DFT results

BEEF-vdW predicts that intermetallic LaZr$_2$Ni (P4/mmm, #123) has an atomic volume of 22 A^3/atom. TM gives titanium tin telluride (TiSnTe$_4$) (P3m1, #156) ((0001) in-plane biaxial strain of -0.75%) an electronic DOS in a window of about ±0.2 eV centered on the Fermi energy of 0.469 states/eV per atom. r2SCAN predicts that Al$_2$S$_2$Se (I4$_1$md, #109) has a mass density of 2.664 g/cm³, a ⟨d$_{NN}$⟩ of 2.287 Å, a unit cell dimension a of 6.864 Å, a length of lattice vector c of 10.43 Å and an average distance from Al to its 4 nearest neighbors of 2.307 Å. r2SCAN+D3(BJ) predicts that Ga4Te3Se (P3m1) (+0.75% shear strain between [0001] and [11-20]) (remark: without LO-TO splitting) has a highest phonon wavenumber at q = 0 (without LO–TO splitting) of 294 cm-1. r2SCAN gives CaSnSSe (Pmm2, #25) (remark: doubtful: the gap is so narrow that the bands may be inverted) a conduction-band effective mass of 0.20 m_e. HISS gives intermetallic Ti$_2$Bi (I4/mmm, #139) ((100) in-plane biaxial strain of +2%) an average in-plane stress (σ$_{xx}$ + σ$_{yy}$)/2 (tensile > 0) of 2.641 GPa. rVV10 predicts that Cu2Bi2O2SSe (P4mm) (+2.4% uniaxial strain along [001], other dimensions held) has a lowest zone-centre optic mode frequency (negative when imaginary) of 15.80 cm-1. HSE06 predicts that CaTiF6 (Fm-3m) has a calculated energy gap of 7.1 eV. HSE06 predicts that BaAg2As4 (Fddd) (remark: doubtful) has a calculated energy gap of 0.2 eV. r2SCAN+D3(BJ) predicts that K$_2$Ba$_2$AsP (P$\bar{4}$m2, #115) has an atomic volume of 38 A^3/atom. PET-OMat-S (machine-learned potential) gives In4AlNSb4 (R3m) an atomic volume of 31 A^3/atom. PET-OMat-S (machine-learned potential) gives nickel silicide (NiSi) (P4/nmm, #129) a lowest zone-centre optic mode frequency (negative when imaginary) of 181.7 cm-1. PET-OMAD-S (machine-learned potential) gives intermetallic Ru$_2$InSn (P4/mmm, #123) an atomic volume of 16 A^3/atom. DSH gives lanthanum yttrium aluminum sulfide (La$_3$YAl$_4$S$_{12}$) (Pm, #6) a calculated direct band gap of 3.596 eV. WC gives intermetallic HfTaPt$_4$ (Cmmm, #65) an electronic DOS in a window of about ±0.4 eV centered on the Fermi energy of 0.403 states/eV per atom. PET-MAD-S 1.6 (machine-learned potential) predicts that CdSb-type ZnAs (-2.4% strain along the [010] axis, no transverse cell relaxation) has a strain energy E$_s$ of 4.990 meV per atom and an applied uniaxial stress (σ > 0 for tension) of -3.453 GPa. r2SCAN gives intermetallic W$_3$Zn$_2$CdGa$_6$ (Fmmm, #69) an electronic DOS in a window of about ±0.4 eV centered on the Fermi energy of 0.126 states/eV per atom. HSE06+D3(BJ) predicts that SbInSe2Te (Cm) has a ΔH$_f$ of -0.4 eV atom⁻¹. In the lab, Ni2Si (P63/mmc) shows a volume of 10.22 Å³/atom (diffraction). HSE06 predicts that Ni2Si (Fm-3m) has an atomic volume of 12 A^3/atom. PBEsol gives intermetallic PtPd$_3$Mn$_4$ (I4/mmm, #139) an atomic volume of 14 A^3/atom. HSE06 gives Ca$_2$La$_2$AlGa$_3$Si$_4$ (Cm, #8) an electronic DOS in a window of about ±0.4 eV centered on the Fermi energy of 0.332 states/eV per atom and a mixing energy relative to CaLaAl$_2$Si$_2$ and CaLaGa$_2$Si$_2$ in the P$\bar{3}$m1 structure of 1.630 meV per atom. DD-r2SCANH+SOC gives In3AlSb2As2 (C2) (at 1 GPa) a calculated energy gap of 0.8 eV. PET-OMAD-S (machine-learned potential) predicts that copper silicide (Cu$_3$Si$_2$) (C2/m, #12) has a bulk modulus of 134 GPa. LDA predicts that rocksalt NaF (Fm$\bar{3}$m, #225) ((111) in-plane biaxial strain of -3%) has a strain energy E$_s$ of 8.304 meV per atom and an average in-plane stress (σ$_{xx}$ + σ$_{yy}$)/2 (tensile > 0) of -3.497 GPa. r2SCAN predicts that intermetallic BaCa (Cmmm, #65) has a ΔH$_f$ of 0.0 eV atom⁻¹. r2SCAN predicts that YCd$_2$SbO$_6$ (R3, #146) (using the YCd$_2$AsO$_6$ cell parameters) has a lowest zone-centre optic mode frequency (negative when imaginary) of 92.18 cm-1, an average high-frequency dielectric constant of 4.085, a directionally averaged long-wavelength refractive index of 2.021 and a birefringence Δn (n$_e$ − n$_o$) of -0.059. PET-MAD-S 1.6 (machine-learned potential) predicts that Li$_2$RaGeSe$_4$ (I$\bar{4}$2m, #121) ((001) in-plane biaxial strain of -0.8%) has a lowest zone-centre optic mode frequency (negative when imaginary) of 50.43 cm-1. Hartree-Fock predicts that lithium iron tin oxide (LiFeSn$_2$O$_6$) (R3, #146) (remark: not the ground state; without LO-TO splitting) has a highest phonon wavenumber at q = 0 (without LO–TO splitting) of 768 cm-1. LDA gives CdMg3SeTe3 (P3m1) a calculated energy gap of 1.1 eV. GW (G0W0@r2SCAN) gives In$_3$GaP$_3$As (Cm, #8) a calculated energy gap of 1.1 eV. r2SCAN+D3(BJ) gives intermetallic Sc$_2$Pt$_3$Al (R$\bar{3}$m, #166) an electronic DOS in a window of about ±0.2 eV centered on the Fermi energy of 0.454 states/eV per atom. SOGGA11 predicts that intermetallic W$_2$RuCu (Cmmm, #65) (using the W$_2$RuPt cell parameters) (remark: doubtful) has an average v$_F$ of 4.358 10⁵ m/s.